Sr2ZnSi in Amm2, #38 was studied in HSE06, where its volume per atom equals 30.2 A^3/atom.
Nb4TiMo3 in P4/mmm, #123 was studied in N12, where its volume per atom equals 16.6 A^3/atom.
Within PBEsol, K2CdSiS4 in C2, #5 (remark: doubtful: it relaxed to a cell whose proportions differ from the given one's by over 8%) is found to have a volume per atom of 25.7 A^3/atom.
Within PET-OMat-S+D3(BJ) (machine-learned potential), chalcopyrite CuAlS2 in I-42d is found to have a volume per atom of 18.0 A^3/atom. Measurements on it find a volume of 18.57 Å³/atom (diffraction).
Within PET-OMat-S (machine-learned potential), Sr2ZnAlIn2 in P1 is found to have a volume per atom of 27.5 A^3/atom.
Au6P3Te2Se in Cm, #8 was studied in r2SCAN, where its volume per atom equals 21.9 A^3/atom.
Ta5Mo3 in Pmm2, #25 was studied in PET-OMat-S (machine-learned potential), where its volume per atom equals 17.2 A^3/atom.
Within BEEF-vdW, Ir2PdZn4 in I4/mmm, #139 is found to have a volume per atom of 15.9 A^3/atom.
CuGa2AsS2 in I-4m2, #119 (uniaxial strain ε = +2% along [100]) was studied in PBEsol, where its volume per atom equals 19.9 A^3/atom.
Cd4SnSiO8 in P2/m, #10 was studied in PBEsol, where its volume per atom equals 11.8 A^3/atom.
Within PET-OMAD-S (machine-learned potential), CdZn5Se2Te4 in P3m1, #156 is found to have a volume per atom of 27.1 A^3/atom.
HfZrMoRh in P4mm, #99 (under 3 GPa) was studied in mBEEF, where its volume per atom equals 17.2 A^3/atom.